CS2 in Cmce by HSE06+D3 -> lattice parameter a 6.636 angstrom, b-axis lattice constant 5.610 angstrom, lattice constant c 9.511 angstrom, calculated density 1.428 g cm⁻³, average distance from each atom to its closest neighbor 1.542 angstrom, distance from sulfur to the closest atom in its first coordination shell 1.542 angstrom [measured: a = 6.344, b = 5.524, c = 8.997 Å (single crystal, 143 K, single-crystal X-ray diffraction, on the paper's own axes), density 1.554 g/cm³]
AlFeLa<sub>2</sub>O<sub>6</sub> in C2/m, biaxially strained by +3% in the (001) plane by r2SCAN meta-GGA -> lattice parameter a 9.733 angstrom, b-axis lattice constant 5.611 angstrom, lattice constant c 5.485 angstrom, calculated density 6.316 g cm⁻³, average distance from each atom to its closest neighbor 2.033 angstrom, distance from lanthanum to the closest atom in its first coordination shell 2.393 angstrom